Simulation summary

1. NbW7 [P-4m2]: DFT-PBEsol volume 16.1 Å³/atom
2. Al3Cu2Ag [P4/mmm]: DFT-PBEsol energy of formation -0.12 eV/atom
3. β-cristobalite silica [I-42d], +0.5% (001) biaxial strain: PET-OMAD-S (machine-learned potential) volume 15.4 Å³/atom; vs experiment: unstrained SiO2 (P3121): volume 12.58 Å³/atom (diffraction)
4. Sb2SSeTe [R3m], -2.25% biaxial strain in the (0001) plane, other dimensions held: PBE+D3(BJ) mean distance to the nearest neighbour 2.842 Å, shortest distance from Te to its first shell of neighbours 2.927 Å, longest distance from Te to its first shell of neighbours 2.927 Å
5. SnGeSi2O8 [P1]: DFT-PBE lattice constant a 5.353 Å, lattice constant b 5.576 Å, lattice constant c 7.326 Å, density 2.943 g/cm³, mean distance to the nearest neighbour 1.679 Å, shortest distance from Sn to its first shell of neighbours 1.933 Å
6. Ga2SeS [P-6m2]: PET-OMat-S+D3(BJ) (machine-learned potential) lowest optical phonon at the zone centre (negative if imaginary) 20.46 cm⁻¹
7. FeMnO2 [C2/m]: DFT-PBEsol net moment 0.00 μB/atom
8. Zn3MgO4 [Amm2]: DFT-PBE (remark: doubtful) mean electronic relative permittivity 4.149, long-wavelength refractive index (mean over directions) 2.037
9. Hf2Si3C4Ge [R3m]: DFT (LDA) volume 13.3 Å³/atom
10. MgMn2Se4 [Fd-3m], spins alternating (001) planes: DFT-PBE (remark: doubtful: it includes the strain energy of another functional's geometry) energy relative to the ferromagnetic start -224.1 meV per Mn atom
11. TiHfSe2Te2, atomically thin sheet: WC (remark: doubtful: it includes the strain energy of another functional's geometry) energy of formation -0.96 eV/atom
12. Ru3ZrC [Pm-3m], external pressure of 2 GPa: PBE+rVV10L lowest optical phonon at the zone centre (negative if imaginary) 164.6 cm⁻¹